DFT results

* orthorhombic La2 O1 Se2 (110) surface (Cmc21), film 12.0 angstroms in thickness: HISS electron affinity 3.15 eV
* cubic Cr1 H6 K3 (110) surface (Fm-3m), film 11.9 angstroms in thickness: DFT-PBEsol electron affinity 1.69 eV
* sigma-dinickel diphosphate (010) surface, film 9.8 angstroms in thickness: DFT-HSE06 (remark: not the ground state) electron affinity 3.82 eV
* Sr2CN2F2 (P-3m1), (11-20) surface, 4.0 Å film: optB88-vdW electron affinity 1.76 eV
* tetragonal In4 N5 Sc1 (100) surface (I4/m), film 7.3 angstroms in thickness: DFT-r2SCAN (remark: doubtful: the cells may differ in a second way, such as a distortion that only some of them made, so their differences needn't come from the stated change) electron affinity 4.38 eV
* In2AlAs3 (Cmc21), (110) surface, 12.4 Å film: DFT-PBEsol electron affinity 4.08 eV
* Ge4 S1 Se3, freestanding sheet: DFT-PBEsol electron affinity 3.42 eV
* cubic F6 Fe1 Y1 (001) surface (Fm-3m), film 12.3 angstroms in thickness: DFT (LDA) electron affinity 6.87 eV
* monoclinic bismuth oxyselenide (100) surface (C2/c), film 16.5 angstroms in thickness: WC electron affinity 3.06 eV
* Cu1 F12 V2, oxygen incorporated on the fluorine sublattice (site 6 of 6) in a sheet, dopant: O, 2.08%: r2SCAN+rVV10 (remark: doubtful) electron affinity 7.91 eV
* rhombohedral S1 Te1 Zn2 (11-20) surface (R3m), film 4.0 angstroms in thickness: DFT-PBEsol electron affinity 3.08 eV
* KLiTlSb (R3m), (11-20) surface, 4.7 Å film: DFT (LDA) electron affinity 3.18 eV
* rhombohedral In2 O6 Sn1 Sr1 (11-20) surface (R-3), film 5.5 angstroms in thickness: HISS+SOC electron affinity 3.55 eV
* AsSeCl (P63mc), sheet, 1 layer: DFT (LDA) (remark: doubtful) electron affinity 5.32 eV
* hexagonal zirconium(IV) selenide (P63mc), freestanding sheet, N = 2 layers: HSE06+D3 electron affinity 5.04 eV [experiment: ZrSe2 (P-3m1): electron affinity = 5.02 eV ((001) face, photoemission threshold minus known band gap)]
* Fr2Ni3S4 (Fmmm), (110) surface, 10.1 Å film: HISS electron affinity 2.98 eV